compound  symmetry  case  functional  remark  result  experiment
Pd₄LuLaBa₂P₄  No. 12  -  PBEsol  -  energy of formation -1.2 eV/atom  -
AgCuZnGeTe4  I-4  -  PBEsol  -  elastic constant C33 67.89 GPa; elastic constant C44 27.25 GPa; Poisson's ratio (Hill average) 0.337; longitudinal speed of sound in a polycrystal 3.591 km/s; transverse speed of sound in a polycrystal 1.782 km/s; elastic Debye temperature 195.8 K  -
CoMn  No. 221  (110)-plane biaxial strain: +3.6%  PBEsol  -  density of states within about 0.2 eV of the Fermi level 0.916 states/eV per atom; mean Fermi velocity 3.039 10⁵ m/s; spin polarisation near the Fermi level 82.75 %; largest spin moment on one atom 2.788 μB; energy relative to the unstrained cell 34.74 meV/atom; mean in-plane stress, positive in tension 12.85 GPa  -
SnCu₂STeSe  No. 4  -  PET-MAD-S 1.6 (machine-learned potential)  without LO-TO splitting  top optical phonon 271 cm-1  -
BiMgK  No. 129  4 GPa  QSGW  -  calculated smallest direct gap 1.803 eV  BiMgK (P4/nmm) at ambient pressure: band gap 0.02 eV (single crystal, 5.2 K, scanning tunnelling spectroscopy)
Ni2Ga2Pb  P-3m1  -  PET-OMat-S (machine-learned potential)  -  volume 17 Å³/atom  -
CuAgTi  No. 107  lattice parameters set to ZrAgCu values  BEEF-vdW  -  density of states within about 0.2 eV of the Fermi level 0.656 states/eV per atom; mean Fermi velocity 2.756 10⁵ m/s; spin polarisation near the Fermi level 34.52 %; largest spin moment on one atom 0.492 μB  -
TiBaP₂O₈  No. 164  -  HSE06  -  energy of formation -2.9 eV/atom  -
Pt₂TiSe₆  No. 164  8 GPa  rVV10  without LO-TO splitting  top optical phonon 294 cm-1  -
WPt2Ni  I4/mmm  -  r²SCAN  -  density of states within about 0.2 eV of the Fermi level 0.638 states/eV per atom; mean Fermi velocity 3.697 10⁵ m/s; Drude plasma energy (mean over directions) 4.345 eV; Drude plasma energy (in the basal plane) 4.783 eV; Drude plasma energy (along c) 3.299 eV; resistivity times mean free path, ρλ (mean over directions) 11.62 10⁻¹⁶ Ω m²  -
AlTaMoC  No. 186  -  PET-OMat-S (machine-learned potential)  -  elastic constant C44 123.7 GPa; Poisson's ratio (Hill average) 0.261; longitudinal speed of sound in a polycrystal 5.781 km/s; transverse speed of sound in a polycrystal 3.289 km/s; elastic Debye temperature 451.0 K  -
Cr₅TiSe₆  No. 162  -  LDA  doubtful  net moment 1.2 μB/atom  -
W4Se5STe2  P1  -  HSE06+D3(BJ)  -  volume 20 Å³/atom  -
SiPtO₄  No. 109  -  HSE06  -  energy of formation -1.6 eV/atom  -
Al₂GaPAs₂  No. 156  (0001)-plane biaxial strain: +2.4%  PBEsol+D3  -  volume 23 Å³/atom  -
WNb  No. 129  -  HSE06  -  calculated band gap 0.0 eV  -